DFT (PBE) gives the (10-10) surface plane of 2H-CuGaO2 in P63/mmc (7.9 Å thick film) a calculated lowest direct band-gap energy E_dir of 1.091 eV. In the lab, bulk CuGaO2 (Pna21) shows a band gap of 1.47 eV (powder, diffuse reflectance absorption edge).

hybrid DFT (HSE06) gives a 2D sheet of HfSSe in P3m1 (1L) a calculated lowest direct band-gap energy E_dir of 2.424 eV.

GLLB-SC gives delta-GaSe in P63mc a calculated lowest direct band-gap energy E_dir of 1.730 eV. In experiments on GaSe (P63mc), the band gap is 3.5 eV (film, 1 layer, 77 K, scanning tunnelling spectroscopy).

rSCAN gives the (110) surface plane of zinc blende Si0.5Ge0.5 (d_slab = 7.8 Å, hydrogen termination) a calculated lowest direct band-gap energy E_dir of 1.470 eV.

hybrid DFT (HSE06) gives the (0001) surface plane of beta-silicon nitride in P63/m (7.3 Å thick film) a calculated lowest direct band-gap energy E_dir of 3.178 eV. In the lab, bulk Si3N4 (c (cubic), Fd-3m) shows a band gap of 4.8 eV.

vdW-DF-cx gives the (10-10) surface plane of wurtzite aluminum nitride in P63mc (13.5 Å thick film) a calculated lowest direct band-gap energy E_dir of 2.870 eV. Experiment gives bulk AlN (wurtzite, P63mc) a band gap of 6.0 eV (300 K).

HSE06@PBE predicts that AlSb in F-43m has a calculated lowest direct band-gap energy E_dir of 1.964 eV. Experiment gives AlSb (F-43m) a smallest direct gap of 2.3 eV (zincblende, 0 K, at zone centre).

HSE06@PBE predicts that CsLiTeO4 in I-4 has a calculated lowest direct band-gap energy E_dir of 4.656 eV.

HSE03 predicts that a 2D sheet of BiSbTe3 in C2/m (number of layers: 2) has a calculated lowest direct band-gap energy E_dir of 0.651 eV.

DFT (PBEsol) gives the (100) surface plane of Si3GeSn2 in Imm2 (d_slab = 8.2 Å, hydrogen termination) a calculated lowest direct band-gap energy E_dir of 0.848 eV.

HSE06@PBE gives a 2D sheet of Sn3Se2S4 in P-1 (1L) a calculated lowest direct band-gap energy E_dir of 2.360 eV.

HSE06@PBE gives Zn2PI in R3m a calculated lowest direct band-gap energy E_dir of 1.812 eV.

PBE0@PBE gives the (010) surface plane of ordered Ga0.8Al0.2As in Cm (8.2 Å thick film) a calculated lowest direct band-gap energy E_dir of 2.582 eV. As measured, Ga0.8Al0.2As (alloy, F-43m) has a band gap of 1.7 eV (film, host layers of quantum well solar cell).

DFT (PBE) predicts that the (001) surface plane of stishovite (silicon dioxide) in P42/mnm (4.0 Å thick film) has a calculated lowest direct band-gap energy E_dir of 2.208 eV. As measured, bulk SiO2 (P42/mnm) has an optical gap of 8.75 eV (single crystal, 290 K, optical absorption threshold).

HSEsol predicts that the (11-20) surface plane of In3PAsSb in P3m1 (8.7 Å thick film) has a calculated lowest direct band-gap energy E_dir of 1.507 eV.

DFT (LDA) gives the (110) surface plane of zinc blende hafnium monocarbide (3.6 Å thick film) a calculated lowest direct band-gap energy E_dir of 0.764 eV.

PBE+D3(BJ) predicts that a sheet of H4MgCdO4 in C2/m (1 layer) has a calculated lowest direct band-gap energy E_dir of 2.641 eV.

DFT (LDA) gives Sn4SSe2Te in Pm a calculated lowest direct band-gap energy E_dir of 0.657 eV.

GLLB-SC gives Ga2CS in R3m a calculated lowest direct band-gap energy E_dir of 1.781 eV.

DFT (LDA) predicts that a 2D sheet of boron nitride in Fmm2 (number of layers: 2) has a calculated lowest direct band-gap energy E_dir of 4.236 eV. In experiments on BN (hexagonal layered, P63/mmc), the smallest direct gap is 6.36 eV (film, 300 K, photocurrent excitation spectroscopy).

HSE06@PBE gives a 2D sheet of ordered InSe0.5S0.5 in Cm (1L) a calculated lowest direct band-gap energy E_dir of 2.816 eV.

HSE06@PBE gives a 2D sheet of MgGeSi2O6 in R3 (1L) a calculated lowest direct band-gap energy E_dir of 4.717 eV.

DFT (LDA) gives the (110) surface plane of SC16 gallium(III) arsenide (4.9 Å thick film) (remark: doubtful: the cells may differ in a second way, such as a distortion that only some of them made, so their differences needn't come from the stated change) a calculated lowest direct band-gap energy E_dir of 0.869 eV. As measured, bulk GaAs (F-43m) has a band gap of 1.42 eV (296 K, photoluminescence peak).

DFT (LDA) gives a 2D sheet of InBiSb2Te6 in Cm (number of layers: 2) (remark: doubtful) a calculated lowest direct band-gap energy E_dir of 0.472 eV.

HSE06@PBE gives ordered In0.5Ga0.5S0.5Se0.5 in P3m1 a calculated lowest direct band-gap energy E_dir of 1.379 eV.

DFT (PBE) gives the (001) surface of cotunnite-type SrH2 in Pnma (18.0 Å film) a calculated lowest direct band-gap energy E_dir of 3.207 eV.

PBE0@PBE gives ordered Sn0.75Ge0.25O in P21 a calculated lowest direct band-gap energy E_dir of 2.879 eV.

PBE+D3(BJ) gives the (100) surface plane of wurtzite-derived zinc silicon nitride (10.6 Å thick film) a calculated lowest direct band-gap energy E_dir of 2.087 eV.

DFT (PBE) predicts that the (11-20) surface plane of Sn2GeSTe2 in P3m1 (8.4 Å thick film) has a calculated lowest direct band-gap energy E_dir of 0.793 eV.

rSCAN gives the (010) surface of orthorhombic BaCl2 in Pnma (4.7 Å film) a calculated lowest direct band-gap energy E_dir of 6.274 eV.

DFT (LDA) predicts that the (001) surface plane of α-cesium perrhenate (14.7 Å thick film) has a calculated lowest direct band-gap energy E_dir of 4.145 eV.

HSE06@PBE gives Ge2Si5C in I-4 a calculated lowest direct band-gap energy E_dir of 0.839 eV.